Computed values

Crystal & Space group & Case & experiment & Method & Remark & Result \\
\hline
SnSi3CGe3 & R3m, rhombohedral & Ga_Sn, substituted fraction x = 1/4 & - & PBEsol & - & substitution energy E_sub 0.0 eV \\
Pt3Ni5 & P4/mmm & - & - & PBEsol & - & mean density of states in a window of roughly ±0.2 eV centred on EF 1.558 states/eV per atom; spin polarization near the Fermi level -60.39 %; GH 103.7 GPa; E_Hill 272.6 GPa; C11 405.2 GPa; C12 158.3 GPa \\
Li2NbOsO6 & R-3, rhombohedral & - & - & PBEsol & not the ground state & mean density of states in a window of roughly ±0.4 eV centred on EF 0.431 states/eV per atom; spin polarization near the Fermi level 16.76 %; largest single-site spin moment (m_max) 0.579 μB \\
ZnAl2GeN4 & I-42m, tetragonal & B_Ge, substituted fraction x = 1/5 & - & LDA & - & cell spin magnetic moment 0.989 μB; largest single-site spin moment (m_max) 0.095 μB \\
VFePt2 & Pmmn, orthorhombic & (001) surface plane, 9.4 Å thick layer & - & PBEsol+DMFT & - & largest paramagnetic-state d-shell local moment at long times 2.474 μB; largest instantaneous d-shell magnetic moment 2.715 μB \\
Ti3Pt2Zn & Pmma, orthorhombic & Mg_Ti (next to 6 Pt, 4 Ti and 2 Zn), substituted fraction x = 1/12 & - & r2SCAN & - & substitution energy E_sub 0.7 eV \\
Sc2Si2O7 (scandium pyrosilicate) & P21/c, monoclinic & - & - & M05-2X & - & calculated energy gap 10.3 eV \\
Ti6C2NO3 & C2/m, monoclinic & neutral V_Ti (site 2 of 2), 36-atom supercell, referenced to the pure elements & - & PBEsol & - & defect formation enthalpy ΔHf 2.8 eV \\
monoclinic aluminium niobate & - & - & - & PBEsol & - & calculated largest gap near EF 3.553 eV; calculated energy gap between occupied and unoccupied states 3.553 eV \\
Eu2Ti2O5 & P4/mmm, tetragonal & - & - & r2SCAN & - & net magnetization 1.6 μ_B/atom \\
Cd3Hg3Se2Te4 & P1 & Bi substituting for Te (4-fold site), 1 in 8 & - & HSE06 & - & calculated largest gap near EF 0.417 eV; calculated energy gap between occupied and unoccupied states 0.000 eV \\
ScZrBi & I4/mmm, tetragonal & Ta_Zr, substituted fraction x = 1/10 & - & r2SCAN & - & mean density of states in a window of roughly ±0.4 eV centred on EF 0.904 states/eV per atom \\
MgSc2Br6 & C2/m & sheet, 1 layer & - & N12 & - & mean density of states in a window of roughly ±0.2 eV centred on EF 0.690 states/eV per atom \\
Zr2Pd2Ag2InAl & P-4m2, tetragonal & Pb_In, substituted fraction x = 1/4 & - & r2SCAN & - & lattice parameter a 4.617 Å; unit-cell edge length c 6.738 Å; mean dopant–neighbour distance over the 14 closest atoms 3.109 Å; relative change in mean atomic volume 0.618 % \\
Si2CGe & Cmm2 & neutral Ge vacancy (site 2 of 2), 32-atom cell, from the pure elements & - & PET-OMat-S (machine-learned potential) & - & defect formation enthalpy ΔHf 1.0 eV \\
Rh4NiIn5 & P4/mmm, tetragonal & (110) surface plane, 8.8 Å thick layer & - & HSEsol & - & mean density of states in a window of roughly ±0.2 eV centred on EF 0.424 states/eV per atom \\
Y2GaAu & Amm2, orthorhombic & - & - & LDA & - & mean density of states in a window of roughly ±0.4 eV centred on EF 0.766 states/eV per atom \\
thortveitite-type scandium digermanate & C2/m, monoclinic & - & - & r2SCAN & - & calculated smallest direct gap 5.169 eV \\
monoclinic Nb6C5 & - & Na_Nb (site 1 of 2), substituted fraction x = 1/18 & - & PBEsol & - & mean density of states in a window of roughly ±0.4 eV centred on EF 0.298 states/eV per atom \\
Ta2Co3Sn & P63/mmc, hexagonal & - & - & PET-OMat-S (machine-learned potential) & - & E_f -0.1 eV per atom \\
ZrAgSi2 & P4/nmm, tetragonal & - & - & r2SCAN & - & volume 17 Å³/atom \\
HfS2 (hafnium disulphide) & Fd-3m, cubic & neutral O_i, 24-atom simulation cell & undoped HfS2 (P-3m1): band gap 1.9 eV & vdW-DF & - & calculated largest gap near EF 0.950 eV; calculated energy gap between occupied and unoccupied states 0.950 eV \\
BaMgS2O8 & R-3, rhombohedral & - & - & PBEsol & - & average electronic part of the relative permittivity 2.791; n_avg (long-wavelength limit, mean over directions) 1.671; Δn (ne − no) -0.034 \\
NbRuCu & I4mm, tetragonal & - & - & PBEsol & - & mean density of states in a window of roughly ±0.4 eV centred on EF 0.707 states/eV per atom \\
AsSeCl & P3m1, trigonal & two-dimensional (2D) nanosheet, 1 layer thick & - & rev-vdW-DF2 & - & calculated smallest direct gap 2.066 eV \\
Rh2InP & Pmmn, orthorhombic & neutral Rh_In, 32-atom supercell, referenced to the pure elements & - & HSE06 & doubtful: it includes the strain energy of another functional's geometry & defect formation enthalpy ΔHf 2.4 eV \\
2H-WS2 & P63/mmc & - & band gap 1.4 eV (layered van der Waals crystal, 300 K, ionic liquid-gated ambipolar transistor transfer curves) & HSE06 & - & calculated energy gap 1.6 eV \\
In4Al4Se3S5 & Pm, monoclinic & - & - & rev-vdW-DF2 & doubtful: the result may have an error that comes from the set-up or the analysis & electron effective mass 0.30 m0 \\
InGa5BAs7 & R3m, rhombohedral & Be_Ga (site 3 of 5), Be doping level: 20% & - & HSE06 & - & calculated energy gap between occupied and unoccupied states 0.000 eV \\
Nb5Te4 & I4/m, tetragonal & Zn_Nb (12-fold site), substituted fraction x = 1/25 & - & PET-MAD-S 1.6 (machine-learned potential) & - & substitution energy E_sub 0.8 eV \\
Pt5Ag6 & Cm, monoclinic & neutral V_Pt (next to 7 Ag and 5 Pt), Ag-rich environment, 33 atoms per supercell & - & PET-OMat-S (machine-learned potential) & - & defect formation enthalpy ΔHf 1.2 eV \\
Cd3Hg2Se5 & Cm & - & - & r2SCAN & - & lattice parameter a 14.42 Å; b 4.355 Å; unit-cell edge length c 10.66 Å \\